First-principles data

Au3TaSe4 [Ima2]
functional: DFT (LDA)
remark: doubtful: it includes the strain energy of another functional's geometry
formation energy from the elements: 0.1 eV per atom

ScPd5Al4 [P4/mmm]
functional: PET-OMat-S (machine-learned potential)
Hill-averaged shear modulus GH: 45.90 GPa
Hill-averaged Young's modulus: 123.8 GPa
c11: 164.3 GPa
c12: 120.6 GPa
c13: 119.7 GPa
c33: 183.9 GPa

ZrW2NbC4 [C2/m]
functional: AM05
computed energy gap: 0.0 eV

Cd2Hg2STe3 [P3m1], +0.5% biaxial strain in the (0001) plane
functional: Stillinger-Weber (force field)
mean atomic volume: 32 Å3/atom

SnSSe [P63mc], +3% biaxial strain in the (0001) plane, other dimensions held
functional: GW (G0W0@PBE)
computed energy gap: 1.4 eV
measured: SnSSe (alloy, P-3m1): band gap = 1.59 eV (nanostructure, diffuse reflectance)

LaAg3Al2 [P6/mmm]
functional: DFT (r2SCAN)
unit cell dimension a: 5.742 Å
c lattice constant: 4.252 Å
density: 7.065 g/cm^3
average distance from each atom to its closest neighbor: 2.799 Å
measured: a = 5.565, c = 4.521 Å (diffraction)

Mg4CdSnS6 [P2/m]
functional: DFT (PBEsol)
low-frequency dielectric constant: 28

BaBiPO6 [P312]
functional: mTASK
conduction-band effective mass: 0.66 m_0

TaMoRh8 [Cmmm], +2% biaxial strain in the (001) plane, other dimensions held
functional: DFT (r2SCAN)
average distance from each atom to its closest neighbor: 2.722 Å
minimum distance from Rh to its nearest neighbors: 2.676 Å
longest Rh–neighbour distance in the first coordination sphere: 2.811 Å

HfSiO4 [I4_1/amd], +1% uniaxial strain along [001]
functional: DFT (r2SCAN)
remark: doubtful: two programs disagree under PBEsol
harmonic average of the effective mass of holes over crystal directions: 2.169 m_0

PdAl2 [Fm-3m], at 8 GPa
functional: DFT (PBEsol)
mean atomic volume: 16 Å3/atom

V3Ag [Pm-3m], at 7.5 GPa
functional: DFT (r2SCAN)
mean atomic volume: 14 Å3/atom

Mg3ZnSTe3 [R3m]
functional: DFT (PBEsol)
formation energy from the elements: -0.8 eV per atom

BaAgPSe4 [I-4]
functional: MGGAC
computed energy gap: 2.3 eV

MnMoSe3Te [Pm]
functional: r2SCAN+rVV10
remark: doubtful
net spin moment: 0.2 μ_B/atom

La3Pt3InGaSn [Pm], -4.5% biaxial strain in the (100) plane
functional: hybrid DFT (HSE06)
mean atomic volume: 22 Å3/atom